At the GGA-PBEsol level, CsAcSeTe (space group R3m) (remark: without LO-TO splitting) shows an ω_max(Γ) of 129 cm^-1. At the r2SCAN+D4 level, orthorhombic Bi2TeO6 (space group Ccce) (with the lattice vectors of Bi2SeO6) (remark: without LO-TO splitting) shows an ω_max(Γ) of 809 cm^-1. At the PBEsol+D3(BJ) level, zinc blende gallium nitride (shear strain of +3% between the [110] and [001] directions) (remark: without LO-TO splitting) shows an ω_max(Γ) of 558 cm^-1. Measurements on unstrained GaN (F-43m) find a highest zone-centre phonon of 552 cm⁻¹. According to r²SCAN, orthorhombic RbLiBr2 (space group Immm) (at 3 gigapascals) (remark: without LO-TO splitting) has an ω_max(Γ) of 425 cm^-1.